Simulation summary

According to LDA, ZnSe (zinc selenide) (P6222) has a volume per atom of 19.5 Å³/atom. When ZnSe (F-43m) is measured, the volume is 22.55 Å³/atom (diffraction).

According to AM05, SrCaMgSe3 (strontium calcium magnesium selenide) (C2/c) has a volume per atom of 25.4 Å³/atom.